HfGa2-type TiAl2 (at 5 GPa) was studied in r2SCAN meta-GGA, where its volume equals 15.1 Å³/atom. As measured, TiAl2 (Cmmm) at ambient pressure has a volume of 16.09 Å³/atom (diffraction).
Within HSE06 hybrid DFT, tetragonal Hf5Mn4Cu [P4/mmm, No. 123] (-1.2% strain applied along the [110] axis) is found to have a magnetic moment of 0.46 μB/atom.
Within DFT (PBEsol), orthorhombic LuZrSi2 [Amm2, No. 38] is found to have a formation energy of -0.92 eV/atom.
orthorhombic BaBF5 [Pmn2_1, No. 31] was studied in SevenNet-0 (machine-learned potential), where its formation energy equals -3.36 eV/atom.
Within r2SCAN meta-GGA, monoclinic In5Ga3P4As4 [Cm, No. 8] (+1.5% equibiaxial strain in (010)) is found to have a volume of 25.4 Å³/atom.
Within r2SCAN meta-GGA, orthorhombic PtBiSe [Pmn2_1, No. 31] (+1.5% shear, axes [001] and [100]) is found to have a density of states within about 0.2 eV of the Fermi level of 0.525 states/eV per atom, an energy relative to the unstrained cell of 0.436 meV/atom and a shear stress of 0.389 GPa.
Within DFT (PBEsol), CrSnS2 [R-3m] (spins parallel) is found to have a lattice constant a of 3.403 Å, a lattice constant c of 24.17 Å, a density of 4.825 g/cm³ and a mean distance to the nearest neighbour of 2.446 Å.
C4H4BI3N2 [P-1] was studied in rVV10 (remark: doubtful), where its electron effective mass equals 2.89 m_e.